Simulation summary

The (100) surface of ZnAl2Se4 [I-4] was studied in r2SCAN+rVV10, where its surface energy per unit area equals 0.71 J/m2.
Within r2SCAN, Cu₃Ti₃O₈ (100) [P4₃32, No. 212] (remark: may be polar) is found to have a surface energy per unit area of 0.77 J/m2.
W₂Co₃Si [P6₃/mmc, No. 194] was studied in r2SCAN, where its G-modulus equals 174 GPa and its tensile modulus equals 441 GPa.
Within r2SCAN+rVV10, KY3O4F2 [P-3m1] is found to have a bulk modulus B0 of 91 GPa.
KSr₂PbCuO₄ [P-1, No. 2] was studied in r2SCAN, where its mass per unit volume equals 5.57 g/cm^3, its energy above the lowest-energy combination of other phases equals 92 meV/atom and its cohesive energy per atom equals 4.40 eV atom⁻¹.
BaPbTe₂ (10-17) [R-3m, No. 166] was studied in r2SCAN, where its surface energy per unit area equals 0.28 J/m2.
Within r2SCAN+rVV10, SrCaS2 [R-3m] is found to have a volume per atom of 25.0 Å^3/atom.
Within r2SCAN, ZnAu₂O₄ [Fddd, No. 70] is found to have a bulk modulus B0 of 100 GPa.
Li₆Nb₅WOF₃₅ [P1, No. 1] was studied in r2SCAN+rVV10, where its volume per atom equals 11.6 Å^3/atom.
YSnO₂F [P4/nmm, No. 129] was studied in r2SCAN, where its enthalpy of formation equals -3.05 eV atom⁻¹.
CdI2-type SiS₂ [P-3m1, No. 164] was studied in HSE06, where its calculated band gap equals 2.23 eV.
Mn2CoGe [Imm2] was studied in r2SCAN, where its largest site-resolved magnetic moment equals 3.51 μ_B, its saturation magnetisation μ_0M_s equals 0.00 T, its magnitude of the spin polarisation of the Fermi-level density of states equals 0.00 % and its FM stabilisation energy against the most favourable competing order equals -44 meV per magnetic atom. Measurements on Mn2CoGe (F-43m) find a saturation moment per atom of 0.7475 μB (polycrystal, 5 K, SQUID).